Simulation summary

According to GW (G0W0 from HSE06), NaYIn2Cl6 (R3) (on the lattice of NaScIn2Cl6) has a calculated band gap of 5.7 eV. At the GFN1-xTB (tight binding) level, BC8 Si (under 4 GPa pressure) shows a volume of 19 Å³/atom. As measured, Si (Ia-3) at ambient pressure has a volume of 18.26 Å³/atom (diffraction). According to r²SCAN, the barium vanadium palladium oxide BaV₂PdO₈ (P3̄) (biaxial ε∥ = +2%, (112̄0) plane) has a lowest optical phonon at the zone centre (negative if imaginary) of 66.58 cm⁻¹, a mean electronic relative permittivity of 5.165 and a long-wavelength refractive index (mean over directions) of 2.273. At the r2SCAN+D3(BJ) level, PdAg intermetallic (C2/m) shows a density of states within about 0.2 eV of the Fermi level of 0.443 states/eV per atom and a mean Fermi velocity of 5.324 10⁵ m/s. At the HSE06 level, Ge₂SiN₄ (R3m) shows a calculated band gap of 3.3 eV. At the PET-OMat-S (machine-learned potential) level, Ni₃PtAl₄ intermetallic (Pmmm) shows a bulk modulus of 164 GPa. At the AM05 level, the rubidium yttrium bismuth telluride Rb₂YBiTe₄ (P2/m) shows a hole mass (harmonic mean over directions) of 0.534 m_e. According to HLE17, the magnesium mercury sulfide MgHgS₂ (R3̄m) (under 6 GPa pressure) has a calculated band gap of 1.8 eV. According to HSE06, MgTi₂Mo intermetallic (P4/mmm) has a volume of 18 Å³/atom. At the HSE06 level, ScPd₂Ga intermetallic (P4/mmm) (remark: without LO-TO splitting) shows a highest zone-center phonon frequency of 266 cm-1. According to PET-OMAD-S (machine-learned potential), SrSn₄Se₃S₂ (Immm) (remark: doubtful: the cell and its end members may not have kept one structure) has an energy of mixing from SrSn4Se5 and SrSn4S5 in the Immm structure of -1.524 meV/atom. According to PET-OMat-S (machine-learned potential), the barium palladium arsenide BaPdAs (P6̄m2) has a lowest optical phonon at the zone centre (negative if imaginary) of 71.14 cm⁻¹. According to HSE06, BaCa3CdTe5 (Cm) has a calculated band gap of 2.2 eV. According to GGA-PBEsol, ScCd₂ intermetallic (P6/mmm) has an elastic Debye temperature of 280.6 K. At the HSE12s level, BaSe3 (Cmcm) shows a mean electron effective mass of 0.34 m_e. According to HSE06, InBNP (P3m1) (under 2.5 GPa pressure) has a change in volume of -1.663 %.